Formula & Space group & System & Functional & Remark & Result & expt. \\
\hline
cubic FeV$_2$O$_4$ & No. 227 & - & r2SCAN+D4 & - & spin moment at the Fe site 3.50 Bohr magnetons; spin moment at the V site 1.62 Bohr magnetons & ordered moment = 0.85 μB (spinel, for V) \\
K3Ta2AsS11 & Cc & - & PBEsol & - & unit cell dimension a 14.269 Å; lattice parameter b 12.525 Å; c lattice constant 9.357 Å; lattice angle β 99.41 deg & - \\
orthorhombic Pb$_3$(B$_3$O$_7$)(NO$_3$) & No. 62 & - & SCAN & - & volume 13.5 Å^3/atom & volume = 13.46 Å³/atom (293 K, diffraction) \\
rhombohedral elemental bismuth & - & - & rVV10 & - & isotropic modulus of rigidity 14.6 GPa; isotropic Young's modulus 38.1 GPa; ν (polycrystalline) 0.309; C$_{11}$ 70.3 GPa; C$_{12}$ 23.3 GPa; C$_{13}$ 23.0 GPa & shear modulus = 12.16 GPa (slowly cooled), Young's modulus = 32 GPa (rhombohedral), Poisson's ratio = 0.33 (polycrystal, 295 K), C11 = 63.7 GPa (single crystal, 295 K), C12 = 24.9 GPa (single crystal, 295 K), C13 = 24.4 GPa (295 K, quoted from Pace et al.) \\
Fe2P & P-62m & - & PBE+D3 & - & volume 10.8 Å^3/atom & volume = 10.77 Å³/atom (diffraction) \\
Nowotny–Juza LiCdP & - & - & RPBE & - & heat of formation -0.47 eV atom⁻¹ & - \\
YbAgGe & P-62m & - & HSE06 & - & net magnetization 0.00 Bohr magnetons per atom & - \\
rhombohedral indium trihydroxide & No. 148 & - & LAK & - & heat of formation -1.45 eV atom⁻¹ & In(OH)3 (Im-3): formation enthalpy = -895 kJ/mol, or -1.33 eV/atom (298 K) \\
cubic YAg & No. 221 & - & optB86b-vdW & - & unit cell dimension a 3.604 Å & a = 3.619 Å (300 K) \\
cubic diberyllium carbide & No. 225 & - & r2SCAN & - & volume 6.8 Å^3/atom & volume = 6.77 Å³/atom (diffraction) \\
Cr3Ir & Pm-3n & - & rVV10 & - & volume 12.9 Å^3/atom & volume = 12.85 Å³/atom (diffraction) \\
CrCl2 & Pnnm & - & PBEsol & in its own antiferromagnetic order & net magnetization 0.00 Bohr magnetons per atom & - \\
delta-CsPbI3 & Pnma & - & PBE+D3 & - & calculated E$_{gap}$ 2.49 eV & - \\
tetragonal gadolinium orthovanadate & No. 141 & - & BLYP & - & spin moment at the Gd site 6.83 Bohr magnetons & - \\
orthorhombic ferrous orthotitanate & No. 74 & - & B3LYP & - & volume 11.3 Å^3/atom & Fe2TiO4 (Fd-3m): volume = 11.14 Å³/atom (diffraction) \\
tetragonal K$_2$ZnSn$_2$Se$_6$ & No. 130 & structure from r2SCAN with the rVV10 vdW correction & CAM-B3LYP & - & calculated E$_{gap}$ 5.12 eV & K2ZnSn2Se6 (tetragonal): band gap = 1.71 eV \\
orthorhombic strontium metaplumbate & - & - & r2SCAN+D3 & - & unit cell dimension a 5.994 Å; lattice parameter b 8.327 Å; c lattice constant 5.856 Å & a = 5.951 Å (powder X-ray diffraction, on the paper's own axes) \\
tetragonal perovskite barium metatitanate & - & - & revTPSS & - & unit cell dimension a 3.985 Å; c lattice constant 4.051 Å & a = 3.99, c = 4.04 Å (tetragonal perovskite) \\
orthorhombic BaSm$_2$ZnO$_5$ & No. 62 & - & r2SCAN+rVV10 & - & static relative permittivity 20.2 & static permittivity = 19.5 (ceramic, at microwave frequency) \\
cubic platinum & No. 225 & - & revTPSS & - & bulk modulus B 291 GPa & bulk modulus = 276.4 GPa (300 K) \\
orthorhombic GdScS$_3$ & No. 62 & - & r2SCANh & - & spin moment at the Gd site 7.00 Bohr magnetons & - \\
tetragonal stannic fluoride & No. 139 & - & optB88-vdW & - & heat of formation -2.50 eV atom⁻¹ & formation enthalpy = -1188 kJ/mol, or -2.463 eV/atom (298.15 K) \\
low-temperature argyrodite Ag$_8$SnSe$_6$ & - & - & vdW-DF-cx & it relaxed far from the starting structure & volume 22.2 Å^3/atom & volume = 22.80 Å³/atom (diffraction) \\
hcp scandium & - & - & vdW-DF-cx & - & longitudinal elastic wave velocity 5.70 km/s; transverse sound velocity 3.29 km/s; Debye temperature T$_D$ 378 K & longitudinal speed of sound = 5.57 km/s, transverse speed of sound = 3.07 km/s, Debye temperature = 360 K (compiled low-temperature limit) \\